Computed values

When Pd2B (#140) is calculated with r²SCAN, the volume is 11.7 Å³ per atom. Experimentally, Pd2B (Pnnm) has a volume of 12.47 Å³/atom (diffraction).
We ran SevenNet-0 (machine-learned potential) on Nb3CN2 (#46) and found that its formation energy is -0.64 eV per atom.
We ran PET-OMat-S+D3(BJ) (machine-learned potential) on ScCuSSe (#156) and found that its lowest optical phonon at the zone centre (negative if imaginary) is 94.68 cm⁻¹, its mean lattice thermal conductivity at 300 K is 2.424 W/(m K), its lattice thermal conductivity across the c axis at 300 K is 2.696 W/(m K), its lattice thermal conductivity along the c axis at 300 K is 1.880 W/(m K) and its mean lattice thermal conductivity at 300 K with a single isotope of each element is 2.435 W/(m K).
We ran PET-OMAD-S (machine-learned potential) on Ga4SnSb2Te (I-42m) and found that its formation energy is -0.13 eV per atom.
We ran r²SCAN on BaZrN2 (#129) (remark: doubtful: two programs disagree under PBEsol) and found that its volume is 18.3 Å³ per atom.
When KLiCdSe2 (#119) is calculated with GGA-PBEsol, the mean electron effective mass is 0.17 electron masses.
When Sc3GaN (#194) is calculated with LDA, the density of states within about 0.2 eV of the Fermi level is 0.875 states/eV per atom.
We ran MACE-MPA-0 (machine-learned potential) on Ti3Ni3In2Ga (Amm2) and found that its transverse speed of sound in a polycrystal is 2.393 km/s and its elastic Debye temperature is 321.6 K.
We ran Stillinger-Weber (force field) on HgZn3SSe3 (#156) and found that its shear modulus (Hill average) is 26.31 GPa, its Young's modulus (Hill average) is 69.71 GPa, its elastic constant C11 is 98.95 GPa, its elastic constant C12 is 48.63 GPa, its elastic constant C13 is 47.10 GPa and its elastic constant C33 is 114.2 GPa.
When BeZnSeTe (#25) (+0.5% [001] uniaxial strain) is calculated with GGA-PBEsol, the volume is 22.2 Å³ per atom.
We ran HSE on FrCsBr2Cl2 (#2) and found that its formation energy is -1.43 eV per atom.
We ran optB88-vdW on W2IrRh5 (#38) and found that its density of states within about 0.4 eV of the Fermi level is 0.700 states/eV per atom.
When MgCuVO4 (#63) is calculated with PET-MAD-S 1.6 (machine-learned potential), the volume is 10.9 Å³ per atom.
When Mn4STe3 (R3m) is calculated with HSE (remark: not the ground state), the largest spin moment on one atom is 4.679 μB.
When ScZn2SbS6 (#146) is calculated with SCAN+rVV10 (remark: doubtful: it includes the strain energy of another functional's geometry), the formation energy is -0.84 eV per atom.
We ran r2SCAN-L on Ta4AuC2As (#187) and found that its volume is 14.7 Å³ per atom.
We ran LDA on ReGa (#198) and found that its volume is 14.2 Å³ per atom.
When Sr2Ni2Ru2Si3Ge (#5) is calculated with PET-OMat-S (machine-learned potential), the volume is 17.9 Å³ per atom.
When BaZnAuGa2 (#44) is calculated with GGA-PBEsol, the longitudinal speed of sound in a polycrystal is 3.536 km/s, the transverse speed of sound in a polycrystal is 1.873 km/s and the elastic Debye temperature is 223.3 K.
When NiCN2 (nickel carbodiimide) (#166) is calculated with r²SCAN, the mean electron effective mass is 1.00 electron masses.
When BaLuO6Br (#149) (cell parameters taken from BaLuO6I) is calculated with r²SCAN, the calculated smallest direct gap is 1.500 eV.
We ran HSE on NbRuNiCu (P-1) and found that its volume is 13.1 Å³ per atom.
When MgAg2GeSe4 (I-4) is calculated with HSE, the volume is 26.1 Å³ per atom.
We ran HSE on Co2MnAl (#123) and found that its calculated band gap is 0.00 eV.